Calculated properties

Au3Ag3Sn2 in Amm2, -3.6% biaxial strain in the (001) plane
functional: DFT (PBEsol)
D(E) averaged from about 0.2 eV below to about 0.2 eV above E_F: 0.307 states/eV per atom

intermetallic RuCuAl12 in Amm2, No. 38, at 5 GPa
functional: DFT (PBE)
computed electronic band gap: 0.00 eV

intermetallic TaNbNi2Al4 in Cm, No. 8, at 10 GPa
functional: DFT (PBEsol)
largest Ta–ligand distance in the first coordination shell: 2.742 Å
dilatation ΔV/V: -5.657 %

InGaS2 in P-6m2, +1.5% biaxial strain in the (0001) plane
functional: DFT-LDA
V/N: 23.3 Å^3/atom

GaAl4P3As2 in Imm2, +1% biaxial strain in the (001) plane
functional: PBE0@PBE
computed minimum direct band gap: 2.783 eV

Lu3ScV4O16 (lutetium scandium vanadium oxide) in C222, No. 21
functional: PBE+U
computed E_CBM − E_VBM over the mesh k-points only (may exceed the true E_g, taken as 0 if below 0.1 eV): 2.87 eV

V2NbN3 (vanadium niobium nitride) in P-6, No. 174
functional: LAK
V/N: 10.4 Å^3/atom

hexagonal Gd2O3
functional: DFT (PBE)
remark: doubtful: it includes the strain energy of another functional's geometry
energy per atom referenced to the C2/m structure: 12.64 meV/atom

YAuO2 (yttrium gold oxide) in P63/mmc, No. 194, -1.5% biaxial strain in the (0001) plane
functional: MACE-MPA-0 (machine-learned potential)
V/N: 16.8 Å^3/atom

GaPO4 in C2221, -1.6% uniaxial strain along [010]
functional: DFT (PBEsol)
direction-averaged hole mass m_h (harmonic mean): 3.680 mₑ
energy relative to the unstrained structure: 0.381 meV/atom
tension-positive uniaxial stress: -0.491 GPa

NbP (niobium phosphide) in I41md, No. 109, +1.5% biaxial strain in the (110) plane
functional: PET-MAD-S 1.6 (machine-learned potential)
energy relative to the unstrained structure: 8.091 meV/atom
average in-plane stress (tensile positive): 5.383 GPa

Al3Ga2P2As3 in R3m, No. 160
functional: DFT (PBE)
electron effective mass m*: 0.11 mₑ

BiSbSe3, atomically thin sheet, +1.2% biaxial strain in its plane
functional: DFT (r2SCAN)
energy relative to the unstrained structure: 2.199 meV/atom
average in-plane stress σ_2D (+ tensile, − compressive): 1.064 N/m

ordered TiIn0.25Al0.75 in Cmmm, No. 65
functional: DFT (r2SCAN)
D_calc: 4.788 g/cm³
average nearest-neighbour interatomic distance: 2.803 Å
lattice constant a: 5.707 Å
unit-cell parameter b: 11.41 Å
c: 4.126 Å
avg. NN distance at the In site (12 neighbors): 2.902 Å

TaRuC2 (tantalum ruthenium carbide) in P-6m2, No. 187, at 3 GPa
functional: DFT-LDA
DOS at the Fermi level: 0.643 states/eV per atom
mean Fermi speed: 2.574 10⁵ m/s

AlBN2 in Pmmn
functional: rev-vdW-DF2
lattice constant a: 2.768 Å
unit-cell parameter b: 5.425 Å
c: 5.052 Å
D_calc: 2.881 g/cm³
average nearest-neighbour interatomic distance: 1.556 Å
smallest first-neighbour distance of nitrogen: 1.456 Å

InGa3Al3N7 (indium gallium aluminum nitride) in Cm, No. 8
functional: DFT (PBEsol)
electron effective mass m*: 0.21 mₑ

ordered Mg0.5Zn0.5Se in P3m1, No. 156
functional: DFT (PBE)
V/N: 25.3 Å^3/atom

intermetallic PtNi4Zn5 in C2/m, No. 12, +3% uniaxial strain along [100]
functional: DFT (PBE)
remark: doubtful
DOS at the Fermi level: 0.310 states/eV per atom

double perovskite WMgSr2O6 in I4/m, No. 87, -1.2% biaxial strain in the (001) plane
functional: DFT (PBE)
energy relative to the unstrained structure: 2.826 meV/atom
average in-plane stress (tensile positive): -2.777 GPa

NbSnSe2Te2 in P2/m
functional: DFT-LDA
D(E) averaged from about 0.2 eV below to about 0.2 eV above E_F: 0.445 states/eV per atom

Co3PdB2 (cobalt palladium boride) in Fmm2, No. 42, -3% uniaxial strain along [001]
functional: DFT (PBEsol)
V/N: 9.1 Å^3/atom

LiNbO3 (lithium niobium oxide) in P21/c, No. 14
functional: DFT (PBEsol)
V/N: 12.0 Å^3/atom
experimental value: LiNbO3 (R3c): volume 10.55 Å³/atom (diffraction)

LaBa2SbO6 in R-3, No. 148, -2% biaxial strain in the (0001) plane
functional: DFT (r2SCAN)
computed minimum direct band gap: 5.105 eV